{"compound": "Al2NiRu (110)", "space_group": "P4/mmm", "system": "d_slab = 6.3 Å", "method": "DFT (PBEsol)", "vacuum work function [eV]": 4.86}
{"compound": "Ti3Co4Al5", "space_group": "Pm", "system": "neutral Al-on-Ti antisite (site 2 of 3), 24-atom cell, from the pure elements", "method": "DFT (PBEsol)", "ΔE_f [eV]": 0.70}
{"compound": "ordered Al0.25In0.5Ga0.25As0.75P0.25", "space_group": "Cm", "method": "DFT (PBEsol)", "ΔE_mix vs. P-42m AlIn2GaAs4 and P-42m AlIn2GaP4 [meV/atom]": 4.669}
{"compound": "In2SeS", "space_group": "C2/m", "method": "PBE+D3(BJ)", "electron effective mass [mₑ]": 0.24}
{"compound": "CMoW (001)", "space_group": "P21212", "system": "d_slab = 18.1 Å", "method": "PET-MAD-S 1.6 (machine-learned potential)", "specific surface energy [J/m²]": 3.43}
{"compound": "N2TaW (100)", "space_group": "Imm2", "system": "d_slab = 8.7 Å", "method": "PET-OMat-S (machine-learned potential)", "specific surface energy [J/m²]": 2.14}
{"compound": "stishovite (SiO2)", "space_group": "P42/mnm", "system": "(110) surface, 9.0 Å film", "method": "PBE+D3", "calculated band gap [eV]": 3.42, "experiment": "bulk SiO2 (P42/mnm): optical gap = 8.75 eV (single crystal, 290 K, optical absorption threshold)"}
{"compound": "FeNiB2", "space_group": "C2/m", "system": "neutral N interstitial, 24-atom cell", "method": "DFT (PBEsol)", "density of electronic states g(E) within roughly 0.4 eV on either side of the Fermi level [states/eV per atom]": 0.503, "spin polarization P close to the Fermi level [%]": -7.61, "total spin magnetic moment of the cell [μB]": 1.859, "maximum spin magnetic moment on a single atom [μB]": 0.796}
{"compound": "CuO4Sn3", "space_group": "P4mm", "system": "substitutional lithium impurity at the copper site (Li(Cu)), 1 out of 4", "method": "PET-OMat-S (machine-learned potential)", "remark": "doubtful: it includes the strain energy of another functional's geometry", "energy of substitution [eV]": -2.53}
{"compound": "Ga2GeMgN4", "space_group": "I-4", "system": "neutral magnesium vacancy defect (Vac(Mg)), 32 atoms per supercell", "method": "r2SCAN meta-GGA", "calculated maximum bandgap in the neighbourhood of the Fermi energy [eV]": 0.991, "calculated E_gap (HOMO-LUMO) [eV]": 0.414}
{"compound": "CoFe2Mn (110)", "space_group": "P4/mmm", "system": "d_slab = 3.9 Å", "method": "DFT (PBEsol)", "⟨d_NN⟩ [Å]": 2.352, "distance between the top and bottom atomic planes of the slab [Å]": 2.020, "shortest interatomic distance [Å]": 2.321}
{"compound": "silver aluminum telluride (AgAlTe2)", "space_group": "I-42d", "system": "substitutional tin impurity at the aluminum site (Sn(Al)), with 10% tin", "method": "r2SCAN meta-GGA", "unit cell dimension a [Å]": 6.391, "cell parameter along the c axis [Å]": 12.24, "doped-site bond distance d_avg, averaged over the 4 nearest neighbours [Å]": 2.919, "relative change in mean atomic volume [%]": 1.713}
{"compound": "CoCu (100)", "space_group": "C2/m", "system": "d_slab = 4.1 Å", "method": "DFT (PBE)", "magnetization M [μB/atom]": 0.85}
{"compound": "CdS3Zn2", "space_group": "P3m1", "system": "substitutional copper impurity at the cadmium site (Cu(Cd)), 1 out of 4", "method": "DFT (PBEsol)", "remark": "doubtful: the moment doesn't fit the electron count, so bands are partly filled on this k-mesh", "calculated maximum bandgap in the neighbourhood of the Fermi energy [eV]": 1.260, "calculated E_gap (HOMO-LUMO) [eV]": 0.000}
{"compound": "Cd6S3SeTe2", "space_group": "Cm", "method": "PET-OMat-S (machine-learned potential)", "compression modulus [GPa]": 44}
{"compound": "BiLi2NbO6", "space_group": "R3", "method": "RPBE", "calculated maximum bandgap in the neighbourhood of the Fermi energy [eV]": 2.007, "calculated E_gap (HOMO-LUMO) [eV]": 1.695}
{"compound": "palmierite-type O8P2Sr3", "system": "neutral phosphorus vacancy defect (Vac(P)), 52 atoms per supercell", "method": "r2SCAN+D3(BJ)", "total spin magnetic moment of the cell [μB]": 1, "maximum spin magnetic moment on a single atom [μB]": 0.465}
{"compound": "Al2GaN3", "space_group": "P3m1", "system": "substitutional cadmium impurity at the aluminum site (Cd(Al)) (site 1 of 4), 1 out of 16", "method": "r2SCAN meta-GGA", "energy of substitution [eV]": 6.17}
{"compound": "GaLiMo2O8", "space_group": "P-1", "system": "neutral oxygen vacancy defect (Vac(O)) (site 6 of 8), 24 atoms per supercell", "method": "DFT (PBEsol)", "maximum atomic displacement in the host lattice [Å]": 0.291}
{"compound": "CGeNbSi", "space_group": "P3m1", "method": "DFT (PBE)", "volume [Å³ per atom]": 16.7}
{"compound": "Pt3S3SeTe2", "system": "isolated sheet", "method": "LDA+SOC", "remark": "doubtful", "E_vac − E_CBM [eV]": 4.18}
{"compound": "HfZr4N5", "space_group": "I4/m", "system": "C substituting for N (next to 2 Hf and 4 Zr), 1 in 20", "method": "DFT (PBE)", "unit cell dimension a [Å]": 7.261, "cell parameter along the c axis [Å]": 4.586, "doped-site bond distance d_avg, averaged over the 6 nearest neighbours [Å]": 2.277, "relative change in mean atomic volume [%]": 0.407}
{"compound": "Al3B3N3P2Sb", "space_group": "P-62m", "method": "PET-OMAD-S (machine-learned potential)", "remark": "doubtful: it includes the strain energy of another functional's geometry", "E_f [eV/atom]": -0.24}
{"compound": "LiMg7", "space_group": "Im-3m", "method": "DFT (PBEsol)", "compression modulus [GPa]": 35}